Calculated properties

With r2SCAN, we obtain for the (101̄0) Tl₂Mg₇ surface [P3̄1m, no. 162] a workfunction of 3.61 eV.

With r²SCAN+rVV10, we obtain for the (0001) SnBi₂Te₄ surface [R3̄m, no. 166] a valence band maximum below the vacuum level of 5.26 eV.

Calculations on Sr3Si2As4 [C2/c] (gap: HSE06, wavelength: 589, thickness: 500) with r2SCAN yield a calculated Kane energy parameter of the lowest vertical band-to-band transition of 0.00 eV.

With r2SCAN, we obtain for Fe₅Dy₂B₄ [Fmmm, no. 69] (remark: 4f moments left out; the magnetic order is undecided) a largest local moment of 2.28 Bohr magnetons, a magnetisation μ0M of 0.45 T, a magnitude of the spin polarization at the Fermi level of 12 % and an energy gain of the FM state over the most stable alternative spin configuration of 3 meV per magnetic atom.

With r²SCANh, we obtain for Zr₆CeO₁₄ [Pmm2, no. 25] a calculated band gap including spin-orbit coupling of 3.40 eV, a theoretical density of 6.27 g/cc and a decomposition energy (negative if stable) of 44 meV/atom.

Calculations on the (120) MoMg₃N₄ surface [Pmn2₁, no. 31] with r2SCAN yield a surface energy of 1.33 J m-2.

Calculations on Y4N3 [R-3m] with r²SCAN+D4 yield a bulk elastic modulus of 116 GPa.

With r²SCAN+U, we obtain for BaSrNiWO6 [F-43m] a theoretical density of 7.32 g/cc and a decomposition energy (negative if stable) of 11 meV/atom.

With AMSET without the carriers' screening of phonons (r²SCAN's bands fitted to HSE06's, with spin-orbit coupling), we obtain for Bi4Te3S3 [R3m] a relative contribution of polar optical phonons to hole scattering in the pure crystal at 600 K of 93 %, a p-type power factor anisotropy at 600 K (AMSET, best-axis peak over worst-axis value at the same doping) of 82.3, a doping-optimised p-type AMSET power factor along the most favourable axis at 600 K of 3.1 μW/(cm K²), an AMSET electrical conductivity at 600 K for a hole concentration of 10¹⁹ cm⁻³ of 50 S/cm and an AMSET-calculated mobility at 600 K for a hole concentration of 10¹⁹ cm⁻³ of 11 cm²/(V s).

With r2SCAN, we obtain for Cu₁₂Ni₅Ca₂ [R3̄m, no. 166] an average volume per atom of 13.1 A^3/atom.

With HSE06, we obtain for tetravanadium heptoxide [P1̄, no. 2] (temperature: 300) a HSE06-BTE ratio of four-phonon to total scattering for heat-conducting modes at T = 300 K of 2.5 % and a phonon mean free path at 50% cumulative lattice thermal conductivity at 300 K (BTE, HSE06) of 56.4 nm.

With HSE06, we obtain for ordered CuGa₀.₅Al₀.₅S₂ [I4̄, no. 82] a calculated minimum direct band gap of 2.61 eV, a theoretical density of 3.88 g/cc and a decomposition energy (negative if stable) of 1 meV/atom.

Calculations on chalcopyrite cadmium silicon arsenide with full matrix elements in PBEsol, on HSE06's bands yield an electron mobility calculated with full electron–phonon matrix elements of 4400 cm²/(V s).

With r2SCAN, we obtain for the (021) Zn₂Au₄Ag₅ surface [P1̄, no. 2] a surface energy of 0.90 J m-2.

With r²SCANh, of the electrons alone, at long wavelengths, we obtain for Sc2Ti2O7 [C2/m] a n_max − n_min of 0.089 and a refr. index of 2.014.

With r2SCAN, we obtain for the (0001) VAgS₂ surface [P6₃/mmc, no. 194] a surface energy of 0.71 J m-2.

Calculations on GaCuBr₄ [P4̄2c, no. 112] with DD-r²SCANH with spin-orbit coupling yield a calculated band gap Eg of 4.31 eV.

Calculations on ordered Zr₀.₂Ti₀.₈C [C2/m, no. 12] with r2SCAN yield a bulk elastic modulus of 251 GPa.

With Boltzmann equation in the hybrid HSE06, we obtain for trirutile magnesium tantalate a wave-like tunneling fraction of κL at 300 K from the Boltzmann transport equation with HSE06 of 8.35 %, a HSE06 Boltzmann-transport lattice thermal conductivity anisotropy (highest/lowest direction) at 300 K of 1.11, a phonon thermal conductivity κph at 300 K in the direction of poorest heat conduction, calculated with HSE06 of 6.19 W/m·K, a HSE06-BTE average phonon linewidth normalized by frequency at 300 K of 3.05 % and a HSE06-BTE ⟨κl⟩ at 300 K of 6.64 W/m·K.

Calculations on BiGa₂As [I4̄2d, no. 122] with r2SCAN yield an E_f of -0.21 eV atom⁻¹.

Calculations on potassium metavanadate [Pbcm, no. 57] with r²SCAN+U yield an average volume per atom of 15.7 A^3/atom. In experiments on KVO3 (Pbcm), the volume is 15.87 Å³/atom (diffraction).

With r2SCAN, we obtain for Al₈Zr₃Y [R3m, no. 160] a calculated band gap Eg of 0.00 eV.

Calculations on Gd6NiTe2 [P-62m] with r2SCAN yield a G of 26 GPa and an E of 67 GPa.

Calculations on 4H-ZnS [P63mc] with G0W0 with spin-orbit coupling yield a calculated band gap Eg of 3.70 eV. Experimentally, it has a band gap of 3.85 eV (4H).

With r2SCAN, we obtain for Pd₂CoF₉ [P3̄, no. 147] a G of 31 GPa and an E of 74 GPa.

With derived from AMSET without the carriers' screening of phonons (r²SCAN's bands fitted to HSE06's, with spin-orbit coupling), and from the phonons' Boltzmann equation (r²SCAN), we obtain for AgZn3InS5 [P1] a dimensionless figure of merit at 900 K, optimised over electron concentration, with the phonon thermal conductivity scaled from 300 K of 0.305.

Calculations on strontium zinc oxide [Pnma, no. 62] with HSE06 with spin-orbit coupling where it matters, over all directions yield a conduction-band effective mass of 0.35 m₀.

With r²SCAN+rVV10, with HSE06's ε∞, we obtain for MnMg₃Se₄ [P4̄3m, no. 215] a highest optical phonon frequency for q → 0 including the nonanalytic term of 339 cm-1.

Calculations on Tl₃Ba₇O₂ [Cmmm, no. 65] with r²SCAN+rVV10 yield an average volume per atom of 32.5 A^3/atom.

With r2SCAN, we obtain for SnPtLu [P6̄2m, no. 189] a bulk elastic modulus of 126 GPa.

Calculations on Sr₅As₃Cl [P6₃/mcm, no. 193] with r²SCAN+rVV10 yield a theoretical density of 4.50 g/cc, a decomposition energy (negative if stable) of -4 meV/atom and an E_coh of 3.91 eV atom⁻¹.

With r²SCAN's bands fitted to HSE06's (with spin-orbit coupling), we obtain for CdCu₂GeSe₃S [Cm, no. 8] an electronic band gap used (HSE06 hybrid functional, spin-orbit effects included) of 0.97 eV.